Calculated properties

r2SCAN+rVV10 predicts that CaCr2O4 [Pmmn] has a maximum on-site magnetic moment of 2.36 μB, a μ_0M_s of 0.00 T and a lowest energy among non-FM spin configurations, referenced to FM of -66 meV per magnetic atom. As measured, CaCr2O4 (Pnma) has an ordered moment of 2.88 μB (for Cr, 1.5 K, neutron powder diffraction).
r2SCAN+rVV10 gives sodium nickel fluoride [Cmcm] a maximum on-site magnetic moment of 1.70 μB, a μ_0M_s of 0.00 T and a lowest energy among non-FM spin configurations, referenced to FM of -12 meV per magnetic atom. In the lab, NaNiF3 (perovskite, Pnma) shows an ordered moment of 2.2 μB (for Ni, neutron diffraction). In the lab, NaNiF3 (phase not stated) shows a saturation moment per atom of 0.0118 μB (in a saturating field, 77 K, weak ferromagnetic moment of canted antiferromagnet).
r2SCAN+U predicts that Na2Fe2MoO5 [C2] has a maximum on-site magnetic moment of 4.00 μB, a μ_0M_s of 0.96 T and a lowest energy among non-FM spin configurations, referenced to FM of -34 meV per magnetic atom.
PBE+U predicts that MnO [P63/mmc] has a maximum on-site magnetic moment of 4.27 μB, a μ_0M_s of 0.00 T and a lowest energy among non-FM spin configurations, referenced to FM of -73 meV per magnetic atom. As measured, MnO (Fm-3m) has an ordered moment of 5 μB (for Mn, neutron diffraction).
r2SCAN+rVV10 predicts that Tc2FeO8 [C2/m] (remark: the magnetic order is undecided) has a maximum on-site magnetic moment of 3.59 μB, a μ_0M_s of 0.30 T, an absolute DOS spin polarization at EF of 100 % and a lowest energy among non-FM spin configurations, referenced to FM of 1.6 meV per magnetic atom.
r2SCAN+U gives vanadium(III) oxyfluoride [P4_12_12] a maximum on-site magnetic moment of 1.53 μB, a μ_0M_s of 0.71 T and a lowest energy among non-FM spin configurations, referenced to FM of 18 meV per magnetic atom.
r2SCAN predicts that ZnIr2Sr2 [Immm] has a maximum on-site magnetic moment of 0.38 μB, a μ_0M_s of 0.00 T, an absolute DOS spin polarization at EF of 0.0 % and a lowest energy among non-FM spin configurations, referenced to FM of -0.3 meV per magnetic atom.
r2SCAN+U predicts that Mo2NiO6 [C2/m] has a maximum on-site magnetic moment of 1.64 μB, a μ_0M_s of 0.00 T and a lowest energy among non-FM spin configurations, referenced to FM of -70 meV per magnetic atom.
PBE gives quadruple perovskite CaCu3Mn4O12 [Im-3] a maximum on-site magnetic moment of 2.25 μB, a μ_0M_s of 0.55 T and a lowest energy among non-FM spin configurations, referenced to FM of 23 meV per magnetic atom.
r2SCAN predicts that LiNbO3-type ReLiO3 has a maximum on-site magnetic moment of 0.65 μB, a μ_0M_s of 0.00 T and a lowest energy among non-FM spin configurations, referenced to FM of -38 meV per magnetic atom.
r2SCAN+U predicts that U2MnO6 [C2/m] has a maximum on-site magnetic moment of 4.37 μB, a μ_0M_s of 0.72 T and a lowest energy among non-FM spin configurations, referenced to FM of 1 meV per magnetic atom.
r2SCAN predicts that Heusler SnNbCo2 has a maximum on-site magnetic moment of 1.44 μB, a μ_0M_s of 0.60 T, an absolute DOS spin polarization at EF of 93 % and a lowest energy among non-FM spin configurations, referenced to FM of 86 meV per magnetic atom. Experiment gives SnNbCo2 (Fm-3m) a saturation moment per atom of 0.13 μB (L2_1).
r2SCAN predicts that Co2NaKO4 [I-4] has a maximum on-site magnetic moment of 2.60 μB, a μ_0M_s of 0.00 T and a lowest energy among non-FM spin configurations, referenced to FM of -139 meV per magnetic atom.
r2SCAN+U gives Ni2Mn3F10 [C2/m] (remark: the magnetic order is undecided) a maximum on-site magnetic moment of 4.25 μB, a μ_0M_s of 0.00 T and a lowest energy among non-FM spin configurations, referenced to FM of -21 meV per magnetic atom.
HSE06 predicts that sodium manganese dioxide [I4_1/amd] has a maximum on-site magnetic moment of 3.32 μB, a μ_0M_s of 0.00 T and a lowest energy among non-FM spin configurations, referenced to FM of -52 meV per magnetic atom. As measured, NaMnO2 (C2/m) has an ordered moment of 2.92 μB (for Mn).
PBE predicts that GaMn3As [P4/nmm] has a maximum on-site magnetic moment of 3.37 μB, a μ_0M_s of 0.15 T, an absolute DOS spin polarization at EF of 28 % and a lowest energy among non-FM spin configurations, referenced to FM of -46 meV per magnetic atom.